DFT results

- CeN₄Zr₂ [R3̄m, no. 166]: HSE06 theoretical VBM–CBM gap 2.19 eV
- CuGaSn [F4̄3m, no. 216]: HSE06 theoretical VBM–CBM gap 0.00 eV
- AgAu₄MgZn₂ [R3̄m, no. 166]: r²SCAN theoretical VBM–CBM gap 0.00 eV
- Sr2CaWO6 [C2/m]: HSE06 theoretical VBM–CBM gap 4.55 eV; vs experiment: Sr2CaWO6 (P21/c): band gap 3.6 eV (powder, diffuse reflectance)
- AuGa₂Ir₂MnTi₂ [Pmm2, no. 25]: r²SCAN theoretical VBM–CBM gap 0.00 eV
- CrCsF₆Mo [C2/c, no. 15]: HSE06 theoretical VBM–CBM gap 3.92 eV
- Tutton salt Rb₂Mn(SeO₄)₂·6H₂O: HSE06 theoretical VBM–CBM gap 4.20 eV
- AgF₁₁Pd₂ [Ibam, no. 72]: HSE06 theoretical VBM–CBM gap 0.99 eV
- BaCl₈PbSn₂ [P1̄, no. 2]: r2SCAN+rVV10 theoretical VBM–CBM gap 3.51 eV
- AgLaO₂ [P6₃/mmc, no. 194]: HSE06 theoretical VBM–CBM gap 4.24 eV
- CaIrO3-type Al2O3 [Cmcm]: HSE06 theoretical VBM–CBM gap 6.49 eV; vs experiment: Al2O3 (corundum, R-3c): band gap 9.1 eV (300 K, normal-incidence specular reflectance)
- Li2CuSiS4 [Pmn21]: r²SCAN theoretical VBM–CBM gap 0.16 eV